{"formula": "B2 FeRh", "sg": "No. 221", "measured": "ordered moment 3.3 μB (for Fe, neutron diffraction)", "xc": "r2SCAN meta-GGA", "density of states within about 0.2 eV of the Fermi level [states/eV per atom]": 0.783, "mean Fermi velocity [10⁵ m/s]": 3.244, "spin polarisation near the Fermi level [%]": -80.65, "largest spin moment on one atom [μB]": 3.375}
{"formula": "WMo₂TiSe₈", "sg": "No. 187", "xc": "PBE+D3(BJ)", "density of states within about 0.4 eV of the Fermi level [states/eV per atom]": 0.186}
{"formula": "Pb₃HfZr₂O₉", "sg": "No. 156", "xc": "DFT-LDA", "hole mass (harmonic mean over directions) [m_e]": 0.863}
{"formula": "Ta₂O₅", "sg": "No. 139", "xc": "DFT (PBE)", "energy relative to the Pmmn structure [meV/atom]": 111.0}
{"formula": "InGa₄AlSb₆", "sg": "No. 146", "xc": "PET-OMat-S+D3(BJ) (machine-learned potential)", "lowest optical phonon at the zone centre (negative if imaginary) [cm⁻¹]": 33.80}
{"formula": "VHfCN", "sg": "No. 123", "xc": "DFT (PBEsol)", "remark": "doubtful", "largest spin moment on one atom [μB]": 0.145}
{"formula": "SmPd2Al2", "sg": "I4/mmm", "xc": "DFT (PBE)", "density of states within about 0.2 eV of the Fermi level [states/eV per atom]": 1.997, "spin polarisation near the Fermi level [%]": 67.15, "largest spin moment on one atom [μB]": 5.435}
{"formula": "PdNiSi4", "sg": "R-3m", "xc": "DFT (PBEsol)", "formation energy [eV/atom]": -0.3}
{"formula": "Hg₄Zn₄S₇Se", "sg": "No. 156", "case": "under uniaxial strain of -4.5% in the [0001] direction, other dimensions fixed", "xc": "DFT (PBE)", "lowest optical phonon at the zone centre (negative if imaginary) [cm⁻¹]": 12.76}
{"formula": "BaSrHf₂O₆", "sg": "No. 225", "case": "+0.5% biaxial strain parallel to (111)", "xc": "PET-MAD-S 1.6 (machine-learned potential)", "volume [Å³/atom]": 14}
{"formula": "β-tridymite SiO₂", "sg": "No. 194", "measured": "SiO2 (α-tridymite): formation enthalpy -909.06 kJ/mol (298 K)", "xc": "rVV10", "formation energy [eV/atom]": -2.8}
{"formula": "TiCoNiSi₆", "sg": "No. 156", "case": "-2% [11̄00] uniaxial strain", "xc": "r2SCAN meta-GGA", "remark": "doubtful: the average over energy may be far from the value at the Fermi level itself, and can even change the other way", "density of states within about 0.2 eV of the Fermi level [states/eV per atom]": 0.219}